Q: What does r²SCAN give for SrCa3Te2S2 (Cmmm) ((001) plane strained biaxially by +0.75%)?
A: The unit-cell edge length a is 8.731 Å, the b is 12.53 Å, the lattice parameter c is 4.315 Å, the ρ_calc is 3.710 g/cc, the average nearest-neighbor distance is 3.058 Å and the shortest Sr–neighbor distance in the first coordination shell is 3.116 Å.

Task: estimate the r²SCAN result for TaAs2 (P6222) (10 GPa).
Answer: unit-cell edge length a 4.779 Å, lattice parameter c 7.178 Å, ρ_calc 11.61 g/cc, average nearest-neighbor distance 2.737 Å and mean bond length between the As site and its 10 nearest neighbours 2.760 Å
As measured, TaAs2 (NbAs2 type, C2/m) at ambient pressure has a density of 10.34 g/cm³ (X-ray density, X-ray diffraction).

Q: What does PBEsol give for NiO (R-3m)?
A: The unit-cell edge length a is 2.923 Å, the lattice parameter c is 7.088 Å, the ρ_calc is 7.095 g/cc and the average nearest-neighbor distance is 2.060 Å.
As measured, NiO (R-3m) has a = 4.18 Å (NaCl type, rhombohedrally distorted) and a density of 6.79 g/cm³ (trigonal, 296 K, X-ray density).

Task: estimate the r²SCAN result for B4P3Sb (Amm2) (+0.75% strain applied along the [001] axis).
Answer: unit-cell edge length a 3.327 Å, b 6.674 Å, lattice parameter c 9.541 Å, ρ_calc 4.044 g/cc, average nearest-neighbor distance 1.994 Å and shortest Sb–neighbor distance in the first coordination shell 2.153 Å

Task: estimate the HSE06 result for FrCsPb2F6 (Fm-3m) ((111) plane strained biaxially by -1.6%).
Answer: unit-cell edge length a 9.716 Å, ρ_calc 6.410 g/cc, average nearest-neighbor distance 2.622 Å, shortest Pb–neighbor distance in the first coordination shell 2.429 Å, distance from lead to the furthest atom in its first coordination sphere 2.429 Å and lattice strain perpendicular to the (111) planes 1.960 %

Q: What does r²SCAN give for In4GaAsSb4 (Imm2) (6 GPa)?
A: The unit-cell edge length a is 4.368 Å, the b is 4.366 Å, the lattice parameter c is 30.88 Å, the ρ_calc is 6.153 g/cc, the average nearest-neighbor distance is 2.649 Å and the shortest In–neighbor distance in the first coordination shell is 2.599 Å.

Q: What does r²SCAN give for TiCoAgCu (P4mm)?
A: The unit-cell edge length a is 3.025 Å, the lattice parameter c is 6.023 Å, the ρ_calc is 8.383 g/cc, the average nearest-neighbor distance is 2.530 Å, the shortest Ti–neighbor distance in the first coordination shell is 2.417 Å and the distance from titanium to the furthest atom in its first coordination sphere is 3.130 Å.

Task: estimate the r²SCAN result for chalcostibite CuSbS2 (Pnma).
Answer: unit-cell edge length a 6.083 Å, b 3.792 Å, lattice parameter c 14.56 Å, ρ_calc 4.933 g/cc, average nearest-neighbor distance 2.328 Å and shortest S–neighbor distance in the first coordination shell 2.283 Å
In the lab, it shows a = 6.021, b = 3.802, c = 14.501 Å (orthorhombic chalcostibite, powder XRD, on the paper's own axes) and a density of 5.01 g/cm³ (chalcostibite, calculated from X-ray cell).

Q: What does r²SCAN give for Rb2PdF5 (P4/mmm)?
A: The unit-cell edge length a is 6.047 Å, the lattice parameter c is 4.221 Å, the ρ_calc is 4.006 g/cc, the average nearest-neighbor distance is 2.241 Å, the shortest Rb–neighbor distance in the first coordination shell is 3.009 Å and the distance from rubidium to the furthest atom in its first coordination sphere is 3.023 Å.

Task: estimate the r²SCAN result for MnRh2Al3 (P4/mmm) (-0.75% biaxial strain in the (001) plane).
Answer: unit-cell edge length a 2.902 Å, lattice parameter c 9.448 Å, ρ_calc 7.131 g/cc, average nearest-neighbor distance 2.576 Å, shortest Mn–neighbor distance in the first coordination shell 2.628 Å and distance from manganese to the furthest atom in its first coordination sphere 2.628 Å

Q: What does r²SCAN+D3(BJ) give for ZrS3 (P21/m) (+1.5% strain applied along the [010] axis)?
A: The unit-cell edge length a is 5.122 Å, the b is 3.688 Å, the lattice parameter c is 8.949 Å, the ρ_calc is 3.711 g/cc, the average nearest-neighbor distance is 2.340 Å and the shortest Zr–neighbor distance in the first coordination shell is 2.615 Å.
Measurements on ZrS3 (P21/m) find a = 5.12, b = 3.62, c = 8.98 Å (powder X-ray diffraction, on the paper's own axes). Measurements on unstrained ZrS3 (monoclinic, P21/m) find a density of 3.66 g/cm³ (298 K).

Q: What does r²SCAN give for Pb8SSe3Te4 (R-3m)?
A: The unit-cell edge length a is 8.954 Å, the lattice parameter c is 21.89 Å, the ρ_calc is 7.986 g/cc and the average nearest-neighbor distance is 3.115 Å.

Q: What does r²SCAN give for ordered Si0.25Ge0.75 (R3m) ((0001) plane strained biaxially by +3%)?
A: The unit-cell edge length a is 4.085 Å, the lattice parameter c is 38.49 Å, the ρ_calc is 4.406 g/cc, the average nearest-neighbor distance is 2.435 Å, the shortest Ge–neighbor distance in the first coordination shell is 2.403 Å and the distance from germanium to the furthest atom in its first coordination sphere is 2.490 Å.

Q: What does r²SCAN give for InGa2Al3P6 (P-4m2) (at 1 GPa)?
A: The unit-cell edge length a is 3.897 Å, the lattice parameter c is 16.56 Å, the ρ_calc is 3.441 g/cc, the average nearest-neighbor distance is 2.374 Å, the shortest Ga–neighbor distance in the first coordination shell is 2.369 Å and the distance from gallium to the furthest atom in its first coordination sphere is 2.369 Å.

Q: What does r²SCAN give for Ca3S2Se (P-3m1)?
A: The unit-cell edge length a is 4.088 Å, the lattice parameter c is 10.02 Å, the ρ_calc is 3.014 g/cc, the average nearest-neighbor distance is 2.880 Å, the shortest Se–neighbor distance in the first coordination shell is 2.938 Å and the distance from selenium to the furthest atom in its first coordination sphere is 2.938 Å.

Task: estimate the HSE06 result for CuGaI4 (I-4) (at 1.5 GPa).
Answer: unit-cell edge length a 6.032 Å, lattice parameter c 11.43 Å, ρ_calc 5.120 g/cc, average nearest-neighbor distance 2.568 Å, shortest Ga–neighbor distance in the first coordination shell 2.561 Å and distance from gallium to the furthest atom in its first coordination sphere 2.561 Å
When CuGaI4 (I-4) at ambient pressure is measured, a = 6.123, c = 11.497 Å (diffraction).

Q: What does r²SCAN give for SnSi4Ge (Cm)?
A: The unit-cell edge length a is 6.920 Å, the b is 3.997 Å, the lattice parameter c is 9.866 Å, the ρ_calc is 3.696 g/cc, the average nearest-neighbor distance is 2.409 Å and the mean Ge NN distance is 2.384 Å.

Task: estimate the r²SCAN result for zircon-type ScVO4 (I41/amd).
Answer: unit-cell edge length a 6.780 Å, lattice parameter c 6.117 Å, ρ_calc 3.777 g/cc and average nearest-neighbor distance 1.773 Å
Experimentally, it has a = 6.78, c = 6.135 Å (powder) and a density of 3600 kg/m³.

Q: What does r²SCAN give for K4H2ClBr (P2/m) (at 2 GPa)?
A: The unit-cell edge length a is 7.192 Å, the b is 4.154 Å, the lattice parameter c is 7.250 Å, the ρ_calc is 2.224 g/cc, the average nearest-neighbor distance is 2.867 Å and the shortest K–neighbor distance in the first coordination shell is 2.783 Å.

Q: What does r²SCAN give for Nb4VCrC2N4 (Cm) (-3% biaxial strain in the (100) plane)?
A: The unit-cell edge length a is 5.950 Å, the b is 5.419 Å, the lattice parameter c is 7.436 Å, the ρ_calc is 7.811 g/cc, the average nearest-neighbor distance is 2.113 Å and the shortest Cr–neighbor distance in the first coordination shell is 2.029 Å.

Q: What does r²SCAN give for NaMg2AlS4 (I-42m)?
A: The unit-cell edge length a is 5.970 Å, the lattice parameter c is 10.13 Å, the ρ_calc is 2.086 g/cc and the average nearest-neighbor distance is 2.361 Å.

Q: What does r²SCAN give for Nb2RuAl3 (P63/mmc)?
A: The unit-cell edge length a is 5.176 Å, the lattice parameter c is 7.993 Å, the ρ_calc is 6.588 g/cc and the average nearest-neighbor distance is 2.623 Å.

Q: What does r²SCAN give for Rb2PbZnF6 (Fm-3m)?
A: The unit-cell edge length a is 8.864 Å, the ρ_calc is 5.318 g/cc and the average nearest-neighbor distance is 2.288 Å.

Task: estimate the HSE06+D3 result for Cl (Cmce) (2 GPa).
Answer: unit-cell edge length a 6.115 Å, b 4.086 Å, lattice parameter c 8.040 Å, ρ_calc 2.344 g/cc, average nearest-neighbor distance 1.970 Å and shortest Cl–neighbor distance in the first coordination shell 1.970 Å
Experiment gives Cl (Cmce) a = 6.145, b = 4.395, c = 8.154 Å (22 K, diffraction, on the paper's own axes). Experiment gives Cl2 (orthorhombic, Cmce) at ambient pressure a density of 2030 kg/m³.